Crystal & Space group & Theory & Remark & Result & experimental value \\
\hline
Cl1 N1 Zn2 & R3m, rhombohedral & PET-OMat-S+D3(BJ) (machine-learned potential) & - & C44 1.66 GPa & - \\
Ag1 Al4 Ni3 & R-3m, rhombohedral & SevenNet-0 (machine-learned potential) & - & C44 59.12 GPa; maximum phonon frequency at Γ (simulation cell) 370.0 cm-1; ΔE_mix vs. R-3m AlAg and R-3m AlNi 56.79 meV/atom; Poisson's ratio (Hill) 0.371; longitudinal sound velocity v_l (polycrystalline) 5.578 km s⁻¹; transverse acoustic velocity v_T in polycrystalline form 2.526 km s⁻¹ & - \\
Co1 Ni1 Pd1 & P3m1, trigonal & MACE-MPA-0 (machine-learned potential) & - & C44 82.42 GPa; Poisson's ratio (Hill) 0.299; longitudinal sound velocity v_l (polycrystalline) 5.581 km s⁻¹; transverse acoustic velocity v_T in polycrystalline form 2.990 km s⁻¹; Debye temperature derived from elastic moduli 426.5 K & - \\
chalcopyrite CuAlSe2 & I-42d & PET-OMAD-S (machine-learned potential) & - & C44 38.20 GPa; Poisson's ratio (Hill) 0.331; longitudinal sound velocity v_l (polycrystalline) 4.676 km s⁻¹; transverse acoustic velocity v_T in polycrystalline form 2.350 km s⁻¹; Debye temperature derived from elastic moduli 283.1 K & - \\
Au1 Cu1 Sn2 & P3m1, trigonal & PET-OMat-S (machine-learned potential) & - & C44 28.92 GPa; Poisson's ratio (Hill) 0.350 & - \\
Cd2 Se3 Te1 Zn2 & R3m, rhombohedral & LDA & doubtful & C44 17.77 GPa; Poisson's ratio (Hill) 0.396; longitudinal sound velocity v_l (polycrystalline) 3.581 km s⁻¹; transverse acoustic velocity v_T in polycrystalline form 1.489 km s⁻¹; Debye temperature derived from elastic moduli 170.0 K & - \\
ferroelectric LiNbO3 & R3c & r2SCAN & - & C44 58.78 GPa; Poisson's ratio (Hill) 0.260; longitudinal sound velocity v_l (polycrystalline) 6.662 km s⁻¹; transverse acoustic velocity v_T in polycrystalline form 3.796 km s⁻¹; Debye temperature derived from elastic moduli 572.2 K & C44 59.84 GPa (296 K, ultrasonic velocities), Poisson's ratio 0.261 (trigonal, single crystal, 298 K, Hill average of single-crystal constants, adiabatic, ultrasonic pulse), longitudinal speed of sound 6570 m/s, transverse speed of sound 3600 m/s (single crystal, quasi-shear wave, about 5 deg from Z axis in Y-Z plane), Debye temperature 503 K \\
C1 Si2 Sn1 & I-42d, tetragonal & r2SCAN+D3(BJ) & - & C44 104.0 GPa; maximum phonon frequency at Γ (simulation cell) 676.5 cm-1; Poisson's ratio (Hill) 0.224; longitudinal sound velocity v_l (polycrystalline) 6.981 km s⁻¹; transverse acoustic velocity v_T in polycrystalline form 4.165 km s⁻¹; Debye temperature derived from elastic moduli 536.3 K & - \\
Ga1 In1 N2 & P3m1, trigonal & GFN1-xTB (tight binding) & - & C44 31.31 GPa & - \\
α-PbO & P4/nmm, tetragonal & LDA & - & C44 20.21 GPa & - \\
BaCuRuAs2 & I-4m2 & MACE-MPA-0 (machine-learned potential) & - & C44 35.63 GPa; Poisson's ratio (Hill) 0.308; longitudinal sound velocity v_l (polycrystalline) 3.701 km s⁻¹; transverse acoustic velocity v_T in polycrystalline form 1.951 km s⁻¹; Debye temperature derived from elastic moduli 233.5 K & - \\
Be3 S2 Te2 Zn1 & R3m, rhombohedral & PET-OMat-S+D3(BJ) (machine-learned potential) & - & C44 37.95 GPa; Poisson's ratio (Hill) 0.253; longitudinal sound velocity v_l (polycrystalline) 5.361 km s⁻¹; transverse acoustic velocity v_T in polycrystalline form 3.084 km s⁻¹; Debye temperature derived from elastic moduli 381.1 K & - \\
Cr1 Mo1 N4 W2 & P-3m1, trigonal & PET-OMAD-S (machine-learned potential) & - & C44 230.3 GPa; Poisson's ratio (Hill) 0.254 & - \\
Hg2SSe & P3m1 & PBEsol+D3 & doubtful & C44 8.61 GPa; Poisson's ratio (Hill) 0.430; longitudinal sound velocity v_l (polycrystalline) 3.030 km s⁻¹; transverse acoustic velocity v_T in polycrystalline form 1.061 km s⁻¹; Debye temperature derived from elastic moduli 119.8 K & - \\
In2Al3P4As & R3m & PET-OMat-S+D3(BJ) (machine-learned potential) & - & C44 32.65 GPa; Poisson's ratio (Hill) 0.289; Vickers hardness (empirical model) 5.563 GPa; longitudinal sound velocity v_l (polycrystalline) 5.774 km s⁻¹; transverse acoustic velocity v_T in polycrystalline form 3.148 km s⁻¹; Debye temperature derived from elastic moduli 368.9 K & - \\
Lu3 Sc5 Te1 & P-62m, hexagonal & SevenNet-0 (machine-learned potential) & - & C44 10.91 GPa; maximum phonon frequency at Γ (simulation cell) 189.6 cm-1; ΔE_mix vs. P-62m Lu8Te and P-62m Sc8Te -15.02 meV/atom; Poisson's ratio (Hill) 0.396; longitudinal sound velocity v_l (polycrystalline) 3.507 km s⁻¹; transverse acoustic velocity v_T in polycrystalline form 1.454 km s⁻¹ & - \\